1. sodium triborate [Cc]: DFT-PBE atomic volume 13.3 Å³ per atom [expt.: NaB3O5 (P21/c): volume 11.12 Å³/atom (diffraction)]
2. TaNbO2N2 [P21]: r2SCANh atomic volume 10.6 Å³ per atom
3. Cr3FeB2 [Fdd2]: DFT-PBE atomic volume 9.2 Å³ per atom
4. PbSiAs2 [I-42d]: DFT-r2SCAN atomic volume 25.2 Å³ per atom
5. TlFeF4 [C2/c]: r2SCAN+U atomic volume 15.1 Å³ per atom
6. YCr4Fe8 [I4/mmm]: DFT-PBEsol atomic volume 11.8 Å³ per atom
7. HS2O3Cl3 [P-1]: r2SCAN+D4 atomic volume 18.0 Å³ per atom
8. EuPdGa [Pnma]: DFT-PBE atomic volume 21.4 Å³ per atom
9. LiBaSi2BO7 [C2]: DFT-r2SCAN atomic volume 11.4 Å³ per atom
10. Cs3LiPb4 [P-4m2]: DFT-r2SCAN atomic volume 47.5 Å³ per atom
11. LuRhGe [Pnma]: DFT-PBE atomic volume 18.1 Å³ per atom [expt.: volume 17.73 Å³/atom (diffraction)]
12. SrCaLu2O5 [Cmcm]: DFT-r2SCAN atomic volume 14.1 Å³ per atom